Computed values

ZrSiO4(100) slab (I-4m2, No. 119), 3.7 Å thick film by RPBE → calculated band-gap energy 3.86 eV; vs measured: bulk ZrSiO4 (I41/amd): band gap = 7.1 eV (estimate from synchrotron-excited luminescence spectra)
AgCuAu2Na12O8 (Amm2, No. 38) by MACE-MPA-0 (machine-learned potential) → incompressibility 37 GPa
rutile HfO2 (P4_2/mnm, No. 136) by MACE-MPA-0+D3(BJ) (machine-learned potential) → cell volume per atom 12.6 Å³/atom; vs measured: HfO2 (P21/c): volume = 11.53 Å³/atom (diffraction)
AuScGe(11-20) slab (P6_3mc, No. 186), 8.6 Å thick film by PBEsol → surface formation energy 1.50 J/m2
ZrTiSi4 (F222), neutral B interstitial, 36-atom cell, from the pure elements by PBEsol → formation energy E_f -0.07 eV
Ge(110) slab, H-capped slab of thickness 6.0 Å by RPBE → conduction band minimum below the vacuum level 3.56 eV
rock-salt NiO(110) slab, 8.6 Å thick film by rev-vdW-DF2 (remark: doubtful: it includes the strain energy of another functional's geometry) → surface formation energy 1.04 J/m2
C40 CrSi2(0001) slab, 12.6 Å thick film by rSCAN (remark: doubtful) → E_vac − E_F 4.23 eV; vs measured: CrSi2 (P6222): work function = 3.9 eV (approximate mid-value of reported values)
ordered MgSn0.5Si0.25Ge0.25N2 (P1, No. 1) by PBEsol → mean electronic dielectric constant ε_∞ 5.377, static refractive index n(0) averaged over directions 2.319
wurtzite-derived MgGeN2(010) slab, 16.6 Å thick film by PBE0@PBE → conduction band minimum below the vacuum level 2.52 eV
NbWS3Te (P3m1, No. 156), Cl-on-S substitution (site 2 of 3), substituted fraction x = 1/12 by PBE+D3(BJ) → unit-cell parameter a 3.296 Å, c-axis length 12.50 Å, mean dopant-site bond length (CN = 3) 2.513 Å, volumetric strain based on volume per atom 1.886 %
ordered K0.4Na0.6Cl (I4/mmm, No. 139) by PBEsol → cell volume per atom 25.7 Å³/atom